Calculated properties

wurtzite SnC by DFT (PBE) → lowest optical-branch frequency at the BZ center (negative for an imaginary mode) 97.69 cm⁻¹
Mg2SrN2 in P4mm, no. 99 by DFT (PBEsol) → cell volume per atom 16.2 Å3/atom
NbTa3Si4 in Pmm2 by DFT (PBE) → ΔEf -0.30 eV per atom
ordered Sn0.125Si0.875C in Pm, no. 6 by DFT (PBEsol) → ΔEf -0.08 eV per atom
MoHfN2 in P-6m2, no. 187 by SevenNet-0 (machine-learned potential) → Hill shear modulus 78.30 GPa, Young's modulus (Voigt–Reuss–Hill average) 214.3 GPa, second-order elastic constant C11 340.5 GPa, second-order elastic constant C12 195.9 GPa, second-order elastic constant C13 239.5 GPa, second-order elastic constant C33 479.4 GPa
In2PSb in P3m1, +1% biaxial strain in the (11-20) plane, other dimensions held by DFT (PBEsol) (remark: doubtful: the k-mesh, or the interpolation on it, may be too coarse) → N(E) within ~0.2 eV of EF 0.064 states/eV per atom
PbFCl-type ZrOS, +2% biaxial strain in the (001) plane, other dimensions held by DFT-LDA (remark: doubtful) → εs 22.9
Sn2VS6 in P-3m1, no. 164, -3% uniaxial strain along [11-20], other dimensions held by PBE+D3(BJ) → magnetic moment per atom 0.11 μB per atom
ordered Sn0.75Si0.25O2 in P3m1, no. 156 by rigid-ion Morse (force field) → lowest optical-branch frequency at the BZ center (negative for an imaginary mode) -117.4 cm⁻¹
ice VIII (H2O), +0.5% biaxial strain in the (001) plane by PBE+D3(BJ) → lattice parameter a 4.723 angstrom, cell length c 6.754 angstrom, calculated density 1.588 g/cc, average nearest-neighbor distance 0.991 angstrom, εzz (z normal to the (001) plane) -0.197 %; vs expt.: unstrained H2O (ice VIII, I41/amd): a = 4.8, c = 6.99 Å (110 K), density 1.5 g/cm³ (110 K)
LaMn2Ge2 in I4/mmm, spins ferromagnetic by DFT (PBEsol) → theoretical band gap Eg 0.00 eV
CdLu2S4 thiospinel, +0.8% biaxial strain in the (001) plane by r2SCAN meta-GGA → theoretical band gap Eg 1.55 eV; vs expt.: unstrained CdLu2S4 (Fd-3m): band gap 2.5 eV (powder, 300 K, optical)